Calculated properties

chalcopyrite CdSnP₂ (I4̄2d) / GGA-PBEsol (remark: of the electrons alone, at long wavelengths) / refractive index: 3.64 / birefringence: 0.0864 [experimental value: refractive index = 3.1 (chalcopyrite, at 1600 nm)]
Sr₂YTaO₆ (P2₁/c) / r2SCAN+D3 (remark: of the electrons alone, at long wavelengths) / refractive index: 2.01 / birefringence: 0.0103
rock-salt RbBr (Fm-3m) / r2SCAN+D3 (remark: of the electrons alone, at long wavelengths) / refractive index: 1.56 / birefringence: 0.000 [experimental value: refractive index = 1.532 (at 2000 nm)]
cubic Sc₂O₃, using the r²SCAN-relaxed structure / r2SCAN with independent particles and HSE06's gap, at 589 nm / refractive index: 2.01 / birefringence: 0.000 [experimental value: refractive index = 1.9943 (cubic, at 589 nm)]
NaCl, using the r²SCAN-relaxed structure / r2SCAN with independent particles and G0W0's gap, at long wavelengths / refractive index: 1.51 / birefringence: 0.000 [experimental value: refractive index = 1.522 (at 4000 nm, 293 K)]
B1 AgCl / DFT-LDA (remark: of the electrons alone, at long wavelengths) / refractive index: 2.42 / birefringence: 0.000 [experimental value: refractive index = 2.0105 (at 1500 nm, 297.05 K)]
Sr(N3)2 (Fddd) / r²SCAN (remark: of the electrons alone, at long wavelengths) / refractive index: 1.68 / birefringence: 0.362
beta-GaS (P6₃/mmc), after r2SCAN+rVV10 structural relaxation / r2SCAN+rVV10 with independent particles and r2SCAN+rVV10's gap, at 589 nm / refractive index: 2.77 / birefringence: 0.0193 [experimental value: refractive index = 2.715 (at 633 nm)]
ZrSiO4 (I41/amd) / r2SCANh (remark: of the electrons alone, at long wavelengths) / refractive index: 1.93 / birefringence: 0.0507 [experimental value: refractive index = 1.923 (zircon, at 589.3 nm, 293 K), size of the birefringence = 0.059 (zircon, at 589 nm)]
rock-salt RbF (Fm-3m), on the r2SCAN structure / r2SCAN with independent particles and HSE06's gap, at 589 nm / refractive index: 1.44 / birefringence: 0.000 [experimental value: refractive index = 1.388 (at 2000 nm)]
ZnO, using the r²SCAN-relaxed structure / r2SCAN with independent particles and HSE06's gap, at long wavelengths / refractive index: 1.94 / birefringence: 0.0100 [experimental value: refractive index = 2.01 (average index), size of the birefringence = 0.016 (zincite, at 589 nm, uniaxial positive)]
rock-salt RbI (Fm3̄m), using r2SCAN+D4 cell and atomic positions / r²SCAN (remark: of the electrons alone, at long wavelengths) / refractive index: 1.63 / birefringence: 0.000 [experimental value: refractive index = 1.6474 (at 589.3 nm)]
columbite-(Mn) (MnNb₂O₆), using r2SCAN+D4 cell and atomic positions / HSE (remark: on the structure from r²SCAN+D4, of the electrons alone, at long wavelengths) / refractive index: 2.23 / birefringence: 0.105
BaGa₂Si₂O₈ (C2/c) / HSE (remark: of the electrons alone, at long wavelengths) / refractive index: 1.61 / birefringence: 0.0150
tetragonal CdP₂ / r2SCANh (remark: of the electrons alone, at long wavelengths) / refractive index: 2.88 / birefringence: 0.0949 [experimental value: refractive index = 3.422 (single crystal, at 632.8 nm, in the basal plane, 293 K)]
chalcocyanite (CuSO₄) / DFT-LDA (remark: of the electrons alone, at long wavelengths) / refractive index: 3.43 / birefringence: 0.562 [experimental value: refractive index = 1.733 (at 589 nm, 298 K)]
YVO₄ (I4₁/amd), using the r²SCAN-relaxed structure / r2SCAN with independent particles and r2SCAN's gap, at 589 nm / refractive index: 2.22 / birefringence: 0.220 [experimental value: refractive index = 2.1 (tetragonal, single crystal, average index), size of the birefringence = 0.23 (tetragonal, single crystal, at 589 nm)]
B1 CaSe / r2SCAN+D3 (remark: of the electrons alone, at long wavelengths) / refractive index: 2.26 / birefringence: 0.000 [experimental value: refractive index = 2.292 (at 555 nm)]
BaHo₂ZnO₅ (Pnma) / DFT-LDA (remark: of the electrons alone, at long wavelengths) / refractive index: 2.15 / birefringence: 0.0234
seligmannite (PbCuAsS₃) / r²SCAN (remark: of the electrons alone, at long wavelengths) / refractive index: 2.90 / birefringence: 0.0901
KF (Fm-3m), on the r2SCAN+D4 structure / r²SCAN (remark: of the electrons alone, at long wavelengths) / refractive index: 1.39 / birefringence: 0.000 [experimental value: refractive index = 1.38 (cubic, single crystal, at 300 nm, 298 K)]
rock-salt CoO / PBE+U (remark: of the electrons alone, at long wavelengths) / refractive index: 2.49 / birefringence: 0.0128 [experimental value: refractive index = 2.3 (at 589 nm)]
GdAlO₃ perovskite / GGA-PBEsol (remark: of the electrons alone, at long wavelengths, on the crystal relaxed again in that) / refractive index: 2.14 / birefringence: 0.0343
Ag6Mo10O33 (P-1) / revPBE+D3 (remark: D3 may have made this false; of the electrons alone, at long wavelengths) / refractive index: 2.28 / birefringence: 0.226